Calculated properties

crystal  symmetry  case  theory  remark  result  observed
CsCl-type ScCu  -  -  DFT-PBEsol  -  volumetric mass density 5.478 g/cc; mean nearest-neighbor separation 2.775 angstrom; cell parameter a 3.204 angstrom; avg. NN distance at the Cu site (8 neighbors) 2.775 angstrom  a = 3.256 Å (diffraction)
cubic LaYSc<sub>2</sub>O<sub>6</sub>  Fm-3m, #225  -  DFT-PBEsol  -  volumetric mass density 5.357 g/cc; mean nearest-neighbor separation 2.167 angstrom; cell parameter a 8.005 angstrom; avg. NN distance at the Sc site (6 neighbors) 2.001 angstrom  -
Li2CuP  Cmcm  -  DFT-PBEsol  -  volumetric mass density 3.160 g/cc; mean nearest-neighbor separation 2.393 angstrom; cell parameter a 7.432 angstrom; b-axis length 6.361 angstrom; cell length c 4.820 angstrom; avg. NN distance at the Li site (13 neighbors) 2.830 angstrom  -
tetragonal Hg<sub>2</sub>PbS<sub>2</sub>Se  I-4m2, #119  -  DFT-PBEsol  -  volumetric mass density 7.030 g/cc; mean nearest-neighbor separation 2.626 angstrom; cell parameter a 4.357 angstrom; cell length c 18.70 angstrom; avg. NN distance at the Pb site (4 neighbors) 2.819 angstrom  -
layered perovskite Sr<sub>2</sub>MoO<sub>4</sub>  I4/mmm, #139  -  DFT-PBEsol  -  volumetric mass density 5.760 g/cc; mean nearest-neighbor separation 2.119 angstrom; cell parameter a 3.879 angstrom; cell length c 12.84 angstrom; avg. NN distance at the Mo site (6 neighbors) 1.993 angstrom  a = 3.92, c = 12.84 Å (K2MgF4 type)
B2AsSb  P-4m2  -  DFT-PBEsol  -  volumetric mass density 5.764 g/cc; mean nearest-neighbor separation 2.141 angstrom; cell parameter a 3.537 angstrom; cell length c 5.027 angstrom; avg. NN distance at the B site (4 neighbors) 2.171 angstrom  -
Zn2HfZrO6  P4/mmm  -  DFT-PBE  -  volumetric mass density 5.956 g/cc; mean nearest-neighbor separation 2.190 angstrom; cell parameter a 4.098 angstrom; cell length c 8.242 angstrom; avg. NN distance at the Zn site (12 neighbors) 2.907 angstrom  -
B20 CoSi  P2<sub>1</sub>3, #198  -  DFT-PBEsol  -  volumetric mass density 6.790 g/cc; mean nearest-neighbor separation 2.305 angstrom; cell parameter a 4.399 angstrom; avg. NN distance at the Co site (7 neighbors) 2.357 angstrom  density 6.58 g/cm³, a = 4.433 Å (single crystal, X-ray diffraction)
rhombohedral InBi  R-3m, #166  -  DFT-PBE  -  volumetric mass density 8.889 g/cc; mean nearest-neighbor separation 3.484 angstrom; cell parameter a 3.510 angstrom; cell length c 17.01 angstrom; minimum distance from Bi to any other atom 3.484 angstrom  -
tetragonal ZnGe<sub>4</sub>S<sub>5</sub>  I4/mmm, #139  -  DFT-PBEsol  -  volumetric mass density 4.629 g/cc; mean nearest-neighbor separation 2.514 angstrom; cell parameter a 3.754 angstrom; cell length c 26.27 angstrom; avg. NN distance at the Zn site (6 neighbors) 2.586 angstrom  -
cubic CsPbCl<sub>3</sub>  -  -  DFT-PBEsol  -  volumetric mass density 4.181 g/cc; mean nearest-neighbor separation 3.042 angstrom; cell parameter a 5.618 angstrom; avg. NN distance at the Cl site (2 neighbors) 2.809 angstrom  density 4.168 g/cm³ (cubic perovskite, 323 K, X-ray density), a = 5.605 Å (cubic)
monoclinic Ge<sub>7</sub>C  Cm, #8  -  DFT-PBEsol  -  volumetric mass density 5.468 g/cc; mean nearest-neighbor separation 2.232 angstrom; cell parameter a 14.14 angstrom; b-axis length 3.817 angstrom; cell length c 6.576 angstrom; β (conventional cell) 117.0 degrees  -
2H-BaMnO<sub>3</sub>  P6<sub>3</sub>/mmc, #194  ferromagnetic (0001) planes stacked antiferromagnetically  DFT-PBEsol  -  volumetric mass density 6.013 g/cc; mean nearest-neighbor separation 2.083 angstrom  BaMnO3 (β, hexagonal, P63/mmc): density 6.07 g/cm³ (pycnometry)
orthorhombic ZnHgSeTe  Pmm2, #25  -  DFT-PBE  -  volumetric mass density 6.547 g/cc; mean nearest-neighbor separation 2.620 angstrom; cell parameter a 4.354 angstrom; b-axis length 4.406 angstrom; cell length c 6.247 angstrom; avg. NN distance at the Zn site (4 neighbors) 2.606 angstrom  -
cubic Ni<sub>2</sub>PdSn  Fm-3m, #225  -  DFT-PBEsol  -  volumetric mass density 10.48 g/cc; mean nearest-neighbor separation 2.602 angstrom; cell parameter a 6.010 angstrom; avg. NN distance at the Pd site (8 neighbors) 2.602 angstrom  -
hexagonal GeSe  P6<sub>3</sub>/mmc, #194  -  rev-vdW-DF2  doubtful  volumetric mass density 5.485 g/cc  GeSe (Pnma): density 5.6 g/cm³